Simulation summary

Compound, Space group, System, Functional, Remark, Result, experiment
W₂Al, "I4/mcm, No. 140", -, PBEsol, -, bulk modulus 244 GPa, -
potassium hexafluoroiodate, "R3̄, No. 148", -, SevenNet-0 (machine-learned potential), doubtful; without LO-TO splitting, highest zone-center phonon 554 cm-1, -
VRuIrGa, "F4̄3m, No. 216", P = 4.5 GPa, HSE06, -, computed band gap 0.00 eV, -
Au₃VS₃Se, "R3m, No. 160", -, HSE06, -, computed smallest direct gap 1.622 eV, -
Cs4Cd2Se3S, Cm, -, r2SCAN+D3(BJ)-ATM, -, electron effective mass 0.29 m_e, -
Ca2BiBr, R-3m, +1% uniaxial strain along [0001], PET-OMat-S (machine-learned potential), without LO-TO splitting, highest zone-center phonon 192 cm-1, -
Sc2CrN3, C2/m, -, r2SCAN, -, computed band gap 0.55 eV, -
NbPd₂Al, "P4/mmm, No. 123", P = 8 GPa, LDA, -, volume 14.0 Å³/atom, -
NbIr3, Pm-3m, +3% uniaxial strain along [111], HSE06, -, lowest optical phonon at the zone centre (negative if imaginary) 114.6 cm⁻¹, -
Ta₂PtPd, "Cmmm, No. 65", -, LAK, -, computed band gap 0.00 eV, -
Mo2GeSi3, Amm2, -, HSE06, -, density of states within about 0.2 eV of the Fermi level 0.053 states/eV per atom, -
CsZnAs, "C2/m, No. 12", P = 4 GPa, r2SCAN, -, lowest optical phonon at the zone centre (negative if imaginary) 47.49 cm⁻¹; mean electronic relative permittivity 6.952; long-wavelength refractive index (mean over directions) 2.637, -
Ru₂ZnAl₃, "Cmmm, No. 65", -, r2SCAN, -, "density of states within about 0.2 eV of the Fermi level 0.340 states/eV per atom; Drude plasma energy (mean over directions) 4.645 eV; resistivity times mean free path, ρλ (mean over directions) 14.04 10⁻¹⁶ Ω m²", -
AgCuZnSiTe₂Se₂, "P1, No. 1", -, PET-OMat-S (machine-learned potential), -, volume 26.0 Å³/atom, -
LiPr₂S₃H, "Immm, No. 71", -, PBEsol, -, magnetic moment 0.57 μB/atom, -
MgZn₃O₄, "Pm, No. 6", -, PBEsol, -, computed band gap 1.24 eV, "Mg0.25Zn0.75O (alloy, wurtzite, P63mc): band gap = 3.8 eV (film, 300 K, optical absorption)"
Y₂LuAlS₆, "R3, No. 146", -, LDA, -, volume 21.5 Å³/atom, -
GaIn₄As₄N, "Imm2, No. 44", -, r2SCAN, -, density 5.759 g/cm³; mean distance to the nearest neighbour 2.413 Å; lattice constant a 4.077 Å; lattice constant b 20.98 Å; lattice constant c 5.681 Å; mean distance from N to its 4 nearest neighbours 2.229 Å, -
SrBe₂P₂, "I4/mmm, No. 139", -, PBEsol on HSE06 bands + SOC, -, electron mobility at 300 K (mean over directions) 109.6 cm²/(V s); electron mobility at 300 K (in the basal plane) 129.4 cm²/(V s); electron mobility at 300 K (along c) 70.07 cm²/(V s); hole mobility at 300 K (mean over directions) 63.85 cm²/(V s); hole mobility at 300 K (in the basal plane) 83.84 cm²/(V s); hole mobility at 300 K (along c) 23.87 cm²/(V s), -
Nb3Rh, Pm-3n, +1% biaxial strain in the (111) plane, r2SCAN, -, "density of states within about 0.2 eV of the Fermi level 0.661 states/eV per atom; energy relative to the unstrained cell 3.039 meV/atom; mean in-plane stress, positive in tension 2.845 GPa", -
BaSrMg₄, "F4̄3m, No. 216", -, HSE06, doubtful: it includes the strain energy of another functional's geometry, formation energy -0.09 eV/atom, -
LaMgAsO, "P4/nmm, No. 129", -, SevenNet-0 (machine-learned potential), -, shear modulus (Hill average) 36.34 GPa; Young's modulus (Hill average) 92.46 GPa; elastic constant C11 139.9 GPa; elastic constant C12 51.08 GPa; elastic constant C13 43.43 GPa; elastic constant C33 79.50 GPa, -
strontium molybdate, "P4/nbm, No. 125", -, v2-sregTM, -, computed smallest direct gap 3.317 eV, -
AgInSn, "P2/m, No. 10", -, PET-MAD-S 1.6 (machine-learned potential), without LO-TO splitting, highest zone-center phonon 141 cm-1, -